Computed values

GGA-PBEsol predicts that AgBiO2 [R-3m] has a density of 9.696 g/cm³, a mean distance to the nearest neighbour of 2.439 Å, a lattice constant a of 3.575 Å, a lattice constant c of 16.19 Å and a mean distance from the Ag site to its 6 nearest neighbours of 2.524 Å.
GGA-PBE gives Ta2VN3 [P-6] (-2.25% biaxial strain in the (0001) plane, other dimensions held) an energy relative to the unstrained cell of 26.11 meV/atom and a mean in-plane stress, positive in tension of -17.42 GPa.
GGA-PBE gives NiCu [R3̄m, No. 166] a net magnetic moment of 0.2 μB per atom.
Experimentally, MgZnO2 (alloy, P63mc) has a band gap of 4.5 eV (film). PBE0 predicts that MgZnO₂ [P3m1, No. 156] has a computed band gap of 4.1 eV.
GGA-PBE gives Ga3AsSb2 [Imm2] (+1% uniaxial strain along [010], other dimensions held) a computed band gap of 0.0 eV.
GGA-PBEsol gives NbWC₂ [Pmm2, No. 25] (remark: doubtful: it includes the strain energy of another functional's geometry) a formation energy of -0.2 eV per atom.
GGA-PBE gives CoCu₃ [Pmmm, No. 47] a net magnetic moment of 0.4 μB per atom.
GGA-PBE predicts that Hf₂VRu₃As₃ [Ima2, No. 46] has a formation energy of -0.6 eV per atom.
In experiments on unstrained GaAs (F-43m), the highest zone-centre phonon is 267.5 cm⁻¹ (zone-centre TO phonon). GFN1-xTB (tight binding) predicts that zinc-blende gallium monoarsenide ((001) biaxial strain, ε_∥ = -3%, ε_⊥ = 0) (remark: without LO-TO splitting) has a highest zone-center phonon frequency of 241 cm⁻¹.
MEAM (force field) predicts that MnFe₂ [P3̄m1, No. 164] (-0.75% (0001) biaxial strain) has an energy relative to the unstrained cell of 1.246 meV/atom and a mean in-plane stress, positive in tension of -2.260 GPa.
r²SCAN predicts that Pd₈Pb₃Si [P6̄m2, No. 187] (at 8 GPa) has a density of states within about 0.4 eV of the Fermi level of 0.410 states/eV per atom.
GGA-PBEsol gives GaAlPSb [Pmm2, No. 25] a formation energy of -0.2 eV per atom.
rev-vdW-DF2 gives SnWS₄ [P2/m, No. 10] (at 2 GPa) a longest distance from S to its first shell of neighbours of 2.640 Å and a change in volume of -4.774 %.
GW (G₀W₀@LDA) gives KMgAs [P4/nmm, No. 129] (+3% (100) biaxial strain) a computed band gap of 1.3 eV.
In experiments on unstrained BN (P-6m2), the optical gap is 6.04 eV (deep-UV cryogenic micro-photoluminescence of the exciton). GW (G₀W₀@PBE) gives BN [P-6m2] (+1% uniaxial strain along [11-20]) a computed band gap of 5.7 eV.
PET-OMat-S (machine-learned potential) predicts that hexagonal diamond (carbon) has an elastic constant C44 of 465.8 GPa.